| formula | space group | case | experiment | functional | result |
|---|---|---|---|---|---|
| alpha-MnTe | P63/mmc | - | density 6.062 g/cm³ (α, NiAs type, 298 K, X-ray unit cell volume) | HSE06 | density 6.05 g/cm³ |
| CaYPd | Pnma | - | - | PBE | formation energy -0.58 eV per atom |
| rhombohedral K3SbS4 | R3c, rhombohedral | - | - | r2SCAN | electronic permittivity 3.62; lowest optical vibration at Γ 23 cm⁻¹; highest vibration at Γ, with the longitudinal shift 393 cm⁻¹; mean frequency of the polar vibrations 94 cm⁻¹ |
| Rb2TlAsF6 | Fm-3m | - | - | HSE06 | calculated band gap 3.42 eV |
| monoclinic WOBr3 | C2/m, monoclinic | - | - | r2SCAN | electronic permittivity 5.62; lowest optical vibration 27 cm⁻¹; highest vibration at Γ, with the longitudinal shift 758 cm⁻¹; largest principal refractive index 2.64; largest principal Born charge of W 10.87 e |
| monoclinic GaBa2GeN | P2_1/m, monoclinic | - | - | HSE06 | calculated band gap 0.38 eV |
| Sc3Ga5O12 | P21 | - | - | r2SCAN | density-of-states mass of the electrons 0.40 mₑ; electron mass in the lightest direction 0.39 mₑ; electron mass in the heaviest direction 0.44 mₑ; electrons' distance to the next band at their edge 1.34 eV; density-of-states mass of the holes 14.17 mₑ; hole mass in the lightest direction 5.35 mₑ |
| tetragonal NiCoScSi2 | I-4m2, tetragonal | wavelength: 633, thickness: 10 | - | PBEsol, from the optical spectrum | plasma energy of the free electrons 3.31 eV |
| beta-HgO2 | - | - | - | r²SCAN+D4 | net magnetic moment 0.00 μB per atom |
| tetragonal Ru2LuSi2 | I4/mmm, tetragonal | - | volume 16.06 Å³/atom (diffraction) | r2SCAN | volume 16.1 Å³ per atom |
| hexagonal Cu3CsS3 | P-62m, hexagonal | wavelength: 633, thickness: 10 | - | PBE | least plasma energy over polarisations 0.11 eV; width of the clear window above the lowest plasmon 1.49 eV; reflectance at 633 nm 33 %; plasmonic quality −ε1/ε2 at 633 nm 0.00; lightness L* 52; redness a* 11 |
| YBeH | R-3m | - | - | a learned potential, on a structure that the potential relaxed and DFT didn't | volume by a learned potential, on a structure that it relaxed and DFT didn't 14.12 Å³ per atom; formation energy by a learned potential, on a structure that it relaxed and DFT didn't -0.326 eV per atom; energy above rivals by a learned potential, on a structure that it relaxed and DFT didn't 131 meV per atom |